DFT results

Task: estimate the r²SCAN result for a Ga(Sn) center in hexagonal SnMn3 [P6_3/mmc] (1 in 6).
Answer: unit-cell parameter a 5.726 Å, lattice parameter c 4.586 Å, avg. dopant–NN distance (12 neighbors) 2.807 Å and atomic volume change ΔΩ/Ω0 -2.000 %

Q: What does PET-MAD-S 1.6 (machine-learned potential) give for the (110) face of B1 PbS (12.5 Å film)?
A: The surface energy σ is 0.32 J m-2.

Task: estimate the PBE0@PBE result for a two-dimensional crystal of ZrHfSe4 [C2/m] (1 layer).
Answer: VBM depth below vacuum 6.28 eV

Experiment gives the (001) surface of Ir (Fm-3m) a work function of 5.67 eV (fcc, single crystal, (001) face).
Q: What does revPBE give for the (001) surface of fcc Ir [Fm-3m] (21.1 Å film)?
A: The work function is 5.43 eV.

Q: What does RPBE+D3 give for a C(i)[0] center in SnSi5C6 [P3m1] (36-atom cell)?
A: The calculated occupied-unoccupied gap is 0.142 eV.

Q: What does PBEsol give for Cu3Co3FeNb [P-4m2]?
A: The density of states within about 0.4 eV of the Fermi energy is 0.759 states/eV per atom, the electron spin polarization in an energy window around EF is -47.44 % and the maximum local spin moment is 2.792 μ_B.

Task: estimate the LDA result for the (11-20) face of Al3In2As5 [R3m] (8.3 Å film).
Answer: CBM depth below vacuum 4.16 eV

In experiments on MgAlPO5 (P21/c), a = 7.111, b = 10.362, c = 5.455 Å (single crystal, single-crystal diffraction, on the paper's own axes). In experiments on MgAlPO5 (α, monoclinic), the density is 2.708 g/cm³ (298 K, calculated from X-ray cell).
Q: What does PBEsol give for MgAlPO5 [P21/c]?
A: The unit-cell parameter a is 7.121 Å, the b lattice parameter is 10.37 Å, the lattice parameter c is 5.473 Å, the density is 2.695 g/cc, the nearest-neighbor distance averaged over all atoms is 1.651 Å and the lattice angle β of the conventional cell is 98.45 °.